DFT results

| Compound | Space group | Functional | Volume per atom [Å³/atom] | expt. |
|---|---|---|---|---|
| KNaHgO<sub>2</sub> | P4/nmm, No. 129 | r2SCAN meta-GGA | 21.1 | - |
| Ag<sub>2</sub>ZnBr<sub>4</sub> | Fd-3m, No. 227 | r2SCAN+rVV10 | 26.0 | - |
| AuAl<sub>5</sub>S<sub>8</sub> | F-43m, No. 216 | r2SCAN+rVV10 | 18.2 | - |
| ScMgAu<sub>2</sub> | Fm-3m, No. 225 | r2SCAN+rVV10 | 18.1 | - |
| K<sub>4</sub>SiO<sub>4</sub> | C2/c, No. 15 | r2SCAN meta-GGA | 17.6 | K4SiO4 (P21/c): volume 17.59 Å³/atom (diffraction) |
| LaRh2P2 | P4/nmm | r2SCAN meta-GGA | 17.0 | - |
| RbLiWO4 | I-4 | r2SCAN meta-GGA | 18.6 | - |
| K2CuF4 | Cmce | r2SCAN meta-GGA | 15.4 | volume 15.85 Å³/atom (diffraction) |